1. KFeHfS3 (P21/m): HSE06 hybrid DFT calculated E$_g$ (direct) 1.17 eV, calculated E$_{gap}$ with SO coupling 1.07 eV
2. CsGeH$_3$ (Pnma, orthorhombic): HSE06 hybrid DFT calculated E$_g$ (direct) 3.41 eV, calculated E$_{gap}$ with SO coupling 3.41 eV
3. TlSrAcBr$_6$ (P$\bar{3}$1c, trigonal): r2SCAN+rVV10 calculated E$_g$ (direct) 4.38 eV, calculated E$_{gap}$ with SO coupling 3.99 eV
4. lithium palladium iodide (Li2PdI6) (P-31m, trigonal): HSE06 hybrid DFT calculated E$_g$ (direct) 1.34 eV, calculated E$_{gap}$ with SO coupling 0.80 eV, calculated E$_g$^dir (with SOC) 0.80 eV
5. BiRhO3 (C2/m): HSE06 hybrid DFT calculated E$_g$ (direct) 2.28 eV, calculated E$_{gap}$ with SO coupling 1.54 eV, calculated E$_g$^dir (with SOC) 2.24 eV [experiment: BiRhO3 (Pnma): band gap = 1.3 eV (powder, diffuse reflectance)]
6. Na$_2$Pt(OH)$_6$ (P$\bar{3}$, trigonal): HSE06 hybrid DFT calculated E$_g$ (direct) 4.51 eV, calculated E$_{gap}$ with SO coupling 4.48 eV, calculated E$_g$^dir (with SOC) 4.51 eV
7. MgAlNpO$_6$ (P$\bar{3}$1c, trigonal): r2SCAN meta-GGA calculated E$_g$ (direct) 1.02 eV, calculated E$_{gap}$ with SO coupling 0.84 eV
8. Zn$_3$Ni$_4$Sb$_2$O$_{12}$ (C2/c, monoclinic): HSE06 hybrid DFT calculated E$_g$ (direct) 2.10 eV, calculated E$_{gap}$ with SO coupling 2.10 eV
9. Ge$_2$OF$_4$ (Cc, monoclinic): HSE06 hybrid DFT calculated E$_g$ (direct) 5.37 eV, calculated E$_{gap}$ with SO coupling 5.15 eV
10. NH$_4$Cl (P6$_3$mc, hexagonal): r2SCAN+rVV10 calculated E$_g$ (direct) 5.70 eV
11. KPaI$_6$ (C2/m, monoclinic): HSE06 hybrid DFT calculated E$_g$ (direct) 2.48 eV, calculated E$_{gap}$ with SO coupling 2.24 eV, calculated E$_g$^dir (with SOC) 2.24 eV
12. Rb$_3$VF$_6$ (P$\bar{1}$, triclinic): r2SCAN+U calculated E$_g$ (direct) 1.89 eV
13. C$_{13}$H$_9$Fe$_2$NO$_6$S (P$\bar{1}$, triclinic): r2SCAN+rVV10 calculated E$_g$ (direct) 2.46 eV
14. InTa3O9 (Pnma): HSE06 hybrid DFT calculated E$_g$ (direct) 4.05 eV, calculated E$_{gap}$ with SO coupling 3.82 eV, calculated E$_g$^dir (with SOC) 4.02 eV
15. Cs$_4$Ag$_2$AsP (Amm2, orthorhombic): HSE06 hybrid DFT calculated E$_g$ (direct) 1.61 eV, calculated E$_{gap}$ with SO coupling 1.59 eV
16. TaOBrCl$_2$ (C2/m, monoclinic): r2SCAN+rVV10 calculated E$_g$ (direct) 3.13 eV, calculated E$_{gap}$ with SO coupling 2.96 eV
17. CrNbF$_6$ (P$\bar{1}$, triclinic): HSE06 hybrid DFT calculated E$_g$ (direct) 2.56 eV
18. RbCd(CO$_3$)F (P$\bar{6}$c2, hexagonal): HSE06 hybrid DFT calculated E$_g$ (direct) 5.00 eV, calculated E$_{gap}$ with SO coupling 5.00 eV [experiment: band gap = 5.35 eV (optical absorption edge)]
19. K$_3$VSi$_2$O$_7$ (Cmcm, orthorhombic): r2SCAN+U calculated E$_g$ (direct) 1.46 eV
20. CsYGeCl$_6$ (P312, trigonal): HSE06 hybrid DFT calculated E$_g$ (direct) 5.02 eV, calculated E$_{gap}$ with SO coupling 4.93 eV
21. Cs3PbHg2Cl9 (P-3m1): HSE06 hybrid DFT calculated E$_g$ (direct) 2.34 eV, calculated E$_{gap}$ with SO coupling 1.20 eV, calculated E$_g$^dir (with SOC) 2.24 eV
22. La$_7$Br$_{12}$Cl (R$\bar{3}$, rhombohedral): HSE06 hybrid DFT calculated E$_g$ (direct) 0.26 eV, calculated E$_{gap}$ with SO coupling 0.26 eV, calculated E$_g$^dir (with SOC) 0.26 eV
23. Ba2ThPoO6 (R-3): HSE06 hybrid DFT calculated E$_g$ (direct) 4.03 eV, calculated E$_{gap}$ with SO coupling 2.94 eV, calculated E$_g$^dir (with SOC) 2.94 eV
24. ZnMo$_2$O$_4$ (Fd$\bar{3}$m, cubic): GW (G0W0@r2SCAN) calculated E$_g$ (direct) 1.99 eV, calculated E$_{gap}$ with SO coupling 1.99 eV, Z$_{VBM}$ 0.72, quasiparticle residue at the bottom of the conduction band 0.73